RuCoNi2Al4 intermetallic (Amm2, No. 38) by PET-OMat-S (machine-learned potential) -> lowest optical phonon at the zone centre (negative if imaginary) 165.9 cm⁻¹
PbSi4O9 (P-6c2, No. 188) by r2SCAN meta-GGA -> elastic constant C13 103.9 GPa, elastic constant C33 325.1 GPa, elastic constant C44 41.04 GPa, Poisson's ratio (Hill average) 0.319, longitudinal speed of sound in a polycrystal 7.146 km/s, transverse speed of sound in a polycrystal 3.684 km/s
Ca6W2N6O (R-3, No. 148) by DFT (PBEsol) -> volume 16 Å³/atom
Mg2CdY3Cu3 intermetallic (Amm2, No. 38), -1.5% biaxial strain in the (001) plane by MS-PBEl -> density of states within about 0.2 eV of the Fermi level 0.763 states/eV per atom
Ba2LaSbO6 (R-3, No. 148), -0.5% biaxial strain in the (0001) plane by DFT (PBEsol) (remark: without LO-TO splitting) -> highest zone-center phonon frequency 714 cm-1
AgSb2Br12 (P-1) by vdW-DF2 -> volume 34 Å³/atom
C38H22 (P21/c) by r2SCAN meta-GGA -> hole mass (harmonic mean over directions) 3.010 m_e
UPTe (P4/nmm, No. 129) by DFT (PBEsol) -> volume 22 Å³/atom; vs measured: UPTe (I4/mmm): volume 23.85 Å³/atom (diffraction)
potassium tantalum niobium oxide (K4Ta3NbO12) (Im-3m, No. 229), +2% biaxial strain in the (111) plane, other dimensions held by HSE12 -> calculated smallest direct gap 3.616 eV
Cs4Au2AsP (Amm2, No. 38), -2.4% uniaxial strain along [100] by TASK -> hole mass (harmonic mean over directions) 1.206 m_e
bismuth niobium oxide (BiNbO4) (I41/a, No. 88) by HSE06 hybrid DFT -> mean electron effective mass 0.95 m_e
chromium nickel arsenide (CrNi6As) (P4/mmm, No. 123) by r2SCAN meta-GGA -> formation energy -0.1 eV/atom
Cs4Ge2Cl4IBr3 (Amm2) by r2SCAN meta-GGA -> mean electron effective mass 0.28 m_e
C5N4 (R3c, No. 161), +1% biaxial strain in the (11-20) plane by HSE06+D3 -> onset of strong absorption (10 per μm) 7.938 eV, reflectance at 589 nm 5.361 %, refractive index at 589 nm 1.603, extinction coefficient at 589 nm 0.000, refractive index at 193 nm 1.877, extinction coefficient at 193 nm 0.000
sodium magnesium hydride (Na2MgH4) (I4/mmm, No. 139) by TASK (remark: doubtful) -> hole mass (harmonic mean over directions) 1.213 m_e
niobium tungsten molybdenum sulfide (NbWMoS6) (P3m1, No. 156) by r²SCAN+rVV10 -> elastic constant C33 49.06 GPa, elastic constant C44 15.50 GPa, Poisson's ratio (Hill average) 0.232